DFT results

ZrTiO4 [C2/m], V substituting for Ti, 1 in 6 / r²SCAN / computed largest gap near EF 2.057 eV / computed E_LUMO − E_HOMO 1.334 eV; vs lab value: undoped ZrTiO4 (alloy, Pbcn): band gap 3.65 eV (diffuse reflectance at room temperature)